orthorhombic potassium metaniobate | HSE06@PBE | theoretical band gap: 3.81 eV
strontium aluminum tantalate (Sr₂AlTaO₆) [C2/m] | HSEsol | theoretical band gap: 5.11 eV
ordered PbHf₀.₅Ti₀.₅O₃ [Pmm2] | GW (G0W0 from PBEsol) | theoretical band gap: 3.71 eV
Sn4S5Se3 [Pm] | PBE+D3(BJ) | theoretical band gap: 0.80 eV; vs experiment: SnS1.25Se0.75 (alloy, P-3m1): optical gap = 1.71 eV (300 K, piezoreflectance)
Li₂PdO₂ [Immm] | DFT (PBE) | theoretical band gap: 1.29 eV
ordered W₀.₅Mo₀.₅S₁.₅Se₀.₅ [Cm], -0.75% equibiaxial strain in (100) | HSE06@PBE | theoretical band gap: 1.39 eV
nitratine (NaNO3) [R-3c], -1% uniaxial strain along [11-20] | DFT (PBE) | theoretical band gap: 2.78 eV
ZrVSiGe [Pmm2], external pressure of 2.5 GPa | DFT (PBE) | theoretical band gap: 0.00 eV
ordered PbHf₀.₅Zr₀.₅O₃ [R3m] | HSE06@PBE | theoretical band gap: 4.50 eV
In2PAs [Pmm2] | HSE06 hybrid DFT | theoretical band gap: 0.94 eV
InGaAlP₃ [Imm2], -1.5% equibiaxial strain in (001) | PBE0@PBE | theoretical band gap: 2.78 eV
zinc tungsten oxide (ZnWO₄) [F4̄3m] | DFT (PBE) | theoretical band gap: 4.96 eV
LaYAl₂Se₆ [R32] | vdW-DF-cx | theoretical band gap: 0.73 eV
SnCdO₂ [P4mm] | HSE06@PBE | theoretical band gap: 1.01 eV
Ga₃Al₂N₃As₂ [R3m] | AM05 | theoretical band gap: 0.00 eV
AlN [Fm-3m], at 6 GPa | PBE0+D3(BJ) | theoretical band gap: 7.03 eV; vs experiment: AlN (2H, P63mc) at ambient pressure: band gap = 6.2 eV (direct)
ordered SrHf₀.₅Zr₀.₅O₃ [P4/m] | r2SCANh | theoretical band gap: 4.81 eV
Pd₃Nb₂Se₈ [Pbam] | revPBE | theoretical band gap: 0.52 eV
cadmium difluoride (CdF₂), 2D sheet | HSE06@PBE | theoretical band gap: 5.88 eV
ordered Ge₀.₅Si₀.₅O₂ [P4̄2₁m], [001] axis strained by +1.5%, remaining dimensions unchanged | HSE06@PBE | theoretical band gap: 4.66 eV
scheelite strontium tungsten oxide, uniaxial strain ε = +3.6% along [001] | optB88-vdW | theoretical band gap: 4.46 eV
ordered BiBrCl₀.₅I₁.₅, 2D sheet | HSEsol | theoretical band gap: 3.44 eV
Pb₃SnO [Pm3̄m], constrained to the Ca₃SnO lattice | DFT (PBE) | theoretical band gap: 0.00 eV
Fe₂CoAl [P4/mmm] | DFT (PBE) | theoretical band gap: 0.00 eV
Al₂InN₃ [C2/m], constrained to the Sc₂InN₃ lattice | DFT (PBEsol) | theoretical band gap: 1.03 eV
ordered Cd₀.₂₅Zn₀.₇₅O [Cm], +3.6% (001) biaxial strain, out-of-plane dimension fixed | PBE0@PBE | theoretical band gap: 2.54 eV; vs experiment: Cd0.25Zn0.75O (alloy, P63mc): band gap = 2.46 eV (film, near-band-edge luminescence)
shandite-type Rh₃Pb₂Se₂ | AM05 | theoretical band gap: 0.00 eV
Mg3ZnO4 [Pm-3m] | DFT-LDA | theoretical band gap: 2.54 eV
SnC₂O₆ [C2] | HSE06@PBE | theoretical band gap: 4.63 eV
Ta₂NbGe₃Si₃ [C2] | MS2 | theoretical band gap: 0.00 eV
ordered Hf₀.₅Ti₀.₅SiO₄ [I4̄m2], -2.4% equibiaxial strain in (001) | rSCAN | theoretical band gap: 3.02 eV
rock-salt strontium monoxide, external pressure of 20 GPa | SCAN | theoretical band gap: 3.56 eV; vs experiment: SrO (Fm-3m) at ambient pressure: band gap = 5.8 eV